DFT results

Ba3GeS5 in Pnma by r2SCAN+D4 → lattice constant a 12.044 Å, lattice constant b 9.572 Å, lattice constant c 8.629 Å; vs experimental value: a = 12.053, b = 9.55, c = 8.598 Å (296 K, diffraction, on the paper's own axes)
tetragonal La2O2Te in I4/mmm, No. 139 by rev-vdW-DF2 → lattice constant a 4.117 Å, lattice constant c 13.017 Å; vs experimental value: a = 4.12, c = 13.1 Å (tetragonal)
Hf2SnC MAX phase in P63/mmc by r2SCAN+D4 → lattice constant a 3.322 Å, lattice constant c 14.408 Å; vs experimental value: a = 3.32, c = 14.38 Å (MAX phase)
CeCoIn5 in P4/mmm by PBE → lattice constant a 4.643 Å, lattice constant c 7.562 Å; vs experimental value: a = 4.62, c = 7.56 Å (powder X-ray diffraction)
cubic PdH in Fm-3m, No. 225 by vdW-DF2 → lattice constant a 4.276 Å; vs experimental value: a = 4.09 Å
hexagonal ZrIrSn in P-62c, No. 190 by optB86b-vdW → lattice constant a 7.353 Å, lattice constant c 7.342 Å; vs experimental value: a = 7.321, c = 7.322 Å (single crystal, single-crystal X-ray diffraction)
monoclinic Bi2CdS4 in C2/m, No. 12 by revPBE+D3 → lattice constant a 12.905 Å, lattice constant b 3.953 Å, lattice constant c 14.410 Å, cell angle β 117.15 degrees; vs experimental value: a = 13.12, b = 3.986, c = 14.623 Å (single crystal, 296.2 K, single-crystal X-ray diffraction, on the paper's own axes)
Cs2AgInCl6 double perovskite by AM05 → lattice constant a 10.502 Å; vs experimental value: a = 10.481 Å (cubic double perovskite (elpasolite), powder XRD)
B32 LiIn by PBE0 → lattice constant a 6.801 Å; vs experimental value: a = 6.786 Å
A15 Mo3Si in Pm-3n by MS2 → lattice constant a 4.874 Å; vs experimental value: a = 4.898 Å (A15)
CaCl2-type CaBr2 by HSEsol → lattice constant a 6.518 Å, lattice constant b 6.861 Å, lattice constant c 4.316 Å; vs experimental value: a = 6.584, b = 6.871, c = 4.342 Å (diffraction, on the paper's own axes)
tetragonal ErAu2 in I4/mmm, No. 139 by BLYP → lattice constant a 3.812 Å, lattice constant c 9.130 Å; vs experimental value: a = 3.662, c = 8.92 Å (diffraction)
gamma′-Fe4N in Pm-3m by PBEsol → lattice constant a 3.685 Å; vs experimental value: a = 3.795 Å
L21 Co2TiAl by r2SCAN+D4 → lattice constant a 5.804 Å; vs experimental value: a = 5.847 Å (L2_1 (Heusler))
BiTaO4 in Pnna by PBEsol → lattice constant a 5.656 Å, lattice constant b 11.759 Å, lattice constant c 4.971 Å; vs experimental value: a = 5.638, b = 11.773, c = 4.961 Å (diffraction, on the paper's own axes)
hexagonal Mn3Ge by LDA → lattice constant a 5.020 Å, lattice constant c 4.073 Å; vs experimental value: a = 5.347 Å (D0_19, composition Mn3.4Ge)
monoclinic Na2B8O13 in P2_1/c, No. 14 by PBE → lattice constant a 8.644 Å, lattice constant b 18.086 Å, lattice constant c 6.636 Å, cell angle β 93.98 degrees
hexagonal NbCo3 in P6_3mc, No. 186 by vdW-DF2 → lattice constant a 4.809 Å, lattice constant c 15.826 Å
tetragonal Li2B4O7 in I4_1cd, No. 110 by MS2 → lattice constant a 9.439 Å, lattice constant c 10.543 Å; vs experimental value: a = 9.479, c = 10.29 Å (diomignite, synthetic)
orthorhombic Ba3Ho2P4S16 in Pbcn, No. 60 by vdW-DF3-opt2 → lattice constant a 18.970 Å, lattice constant b 10.191 Å, lattice constant c 12.538 Å; vs experimental value: a = 19.088, b = 10.248, c = 12.565 Å (293 K, diffraction, on the paper's own axes)
alpha-Mg3Bi2 in P-3m1, No. 164 by OFR2 → lattice constant a 4.623 Å, lattice constant c 7.328 Å; vs experimental value: a = 4.666, c = 7.401 Å (D5_2 (La2O3 type))
L12 PdAu3 in Pm-3m, No. 221 by BLYP → lattice constant a 4.204 Å
hexagonal Re2C in P6_3/mmc, No. 194 by PBE0 → lattice constant a 2.836 Å, lattice constant c 9.785 Å; vs experimental value: a = 2.842, c = 9.858 Å (powder XRD)
L21 Pd2ZrAl by rev-vdW-DF2 → lattice constant a 6.426 Å; vs experimental value: a = 6.406 Å (polycrystal, powder XRD)
orthorhombic Cs2AgVS4 in Fddd, No. 70 by optB88-vdW → lattice constant a 5.840 Å, lattice constant b 13.949 Å, lattice constant c 23.994 Å; vs experimental value: a = 5.846, b = 13.943, c = 24.241 Å (diffraction, on the paper's own axes)
trigonal CaZn2N2 in P-3m1, No. 164 by PBE0 → lattice constant a 3.447 Å, lattice constant c 5.981 Å; vs experimental value: a = 3.464, c = 6.01 Å (powder X-ray diffraction)
orthorhombic Re2P in Pnma, No. 62 by PBE0 → lattice constant a 5.503 Å, lattice constant b 2.928 Å, lattice constant c 10.018 Å; vs experimental value: a = 5.54, b = 2.939, c = 10.04 Å (diffraction, on the paper's own axes)
trigonal PdTe2 in P-3m1, No. 164 by r2SCAN → lattice constant a 4.086 Å, lattice constant c 5.202 Å; vs experimental value: a = 4.037, c = 5.132 Å (merenskyite)
T1-Mo5Si3 by PBEsol → lattice constant a 9.603 Å, lattice constant c 4.872 Å; vs experimental value: a = 9.648, c = 4.908 Å (powder XRD)
scheelite-type PbWO4 in I41/a by B3LYP → lattice constant a 5.559 Å, lattice constant c 12.289 Å; vs experimental value: a = 5.5, c = 12.12 Å (scheelite, single crystal, X-ray diffraction)
monoclinic Pb5S2I6 in C2/m, No. 12 by r2SCAN+D3 → lattice constant a 14.467 Å, lattice constant b 4.456 Å, lattice constant c 14.697 Å, cell angle β 98.12 degrees; vs experimental value: a = 14.338, b = 4.437, c = 14.552 Å (single crystal, single-crystal X-ray diffraction, on the paper's own axes)
hexagonal YAlO3 by HSE06 → lattice constant a 3.452 Å, lattice constant c 11.334 Å; vs experimental value: a = 3.68, c = 10.52 Å (diffraction)